First-principles data

With TPSS, we obtain for Ge2BO3Br (P321) a volume of 17.1 Å³ per atom. Calculations on aluminum monoxycarbide (P4̄m2) with PET-OMAD-S (machine-learned potential) yield a volume of 11.0 Å³ per atom. With vdW-DF-cx, we obtain for Y3AlN (Pm-3m) a volume of 21.4 Å³ per atom. With HSE06, we obtain for GaAl₂N₃ (I4/mmm) (at 10 GPa) a volume of 8.3 Å³ per atom. With AM05, we obtain for Ag₂SiS₃ (Cc) (-2% uniaxial strain along [010]) a volume of 20.8 Å³ per atom. Calculations on copper(I) oxide (Pn3̄m) (+1.5% uniaxial strain along [111]) with r2SCAN yield a volume of 12.8 Å³ per atom. In experiments on unstrained Cu2O (Pn-3m), the volume is 12.96 Å³/atom (diffraction). With rVV10, we obtain for LaHBr₂ (R3m) a volume of 25.7 Å³ per atom. With r2SCAN, we obtain for Mo₂Si₃C₅ (R3m) (-0.5% uniaxial strain along [0001]) a volume of 11.3 Å³ per atom. With r2SCAN, we obtain for rock-salt tin arsenide (Fm3̄m) a volume of 23.8 Å³ per atom. Calculations on Fe2NiPb (F-43m) with r2SCAN+rVV10 yield a volume of 14.1 Å³ per atom. Calculations on TiNbWCu (Pmmm) with PBEsol yield a volume of 15.2 Å³ per atom. With BLYP, we obtain for YBiOS₂ (Ima2) a volume of 22.4 Å³ per atom. With PET-OMat-S (machine-learned potential), we obtain for ZnGePAs (R3m) (at 2 GPa) a volume of 21.5 Å³ per atom. Calculations on MgPd₃Ag₂ (P3̄m1) with HSE06 yield a volume of 16.1 Å³ per atom. With TM, we obtain for HfRuCuSi2 (I-4m2) (+1.5% biaxial strain in the (001) plane) a volume of 14.5 Å³ per atom. Calculations on Y₂Zn₄AlGa₃ (C222) with r2SCAN yield a volume of 17.9 Å³ per atom. Calculations on Ti2Ni (I4/mcm) with LDA yield a volume of 13.8 Å³ per atom. In experiments on Ti2Ni (Fd-3m), the volume is 14.94 Å³/atom (diffraction). Calculations on Zr₃VP₄ (P3m1) with PET-OMat-S (machine-learned potential) yield a volume of 17.5 Å³ per atom. With PET-MAD-S 1.6 (machine-learned potential), we obtain for MgZnO2 (P-4m2) a volume of 11.8 Å³ per atom. With PBEsol, we obtain for RaCaSe₂ (R3̄m) a volume of 31.4 Å³ per atom. Calculations on BC8 silicon (-2.4% biaxial strain in the (001) plane) with Stillinger-Weber (force field) yield a volume of 17.4 Å³ per atom. As measured, unstrained Si (Ia-3) has a volume of 18.26 Å³/atom (diffraction). With HSE06, we obtain for K₂Na₂TiTe₄ (C222) (-2% biaxial strain in the (100) plane) a volume of 40.7 Å³ per atom. Calculations on Ba₂LaNbO₆ (I4/m) (-0.8% uniaxial strain along [100]) with PET-OMAD-S (machine-learned potential) yield a volume of 16.1 Å³ per atom. In the lab, unstrained Ba2LaNbO6 (C2/m) shows a volume of 15.61 Å³/atom (300 K, diffraction). With rev-vdW-DF2, we obtain for TiNiGe (Pnma) (-0.75% biaxial strain in the (001) plane) a volume of 13.9 Å³ per atom.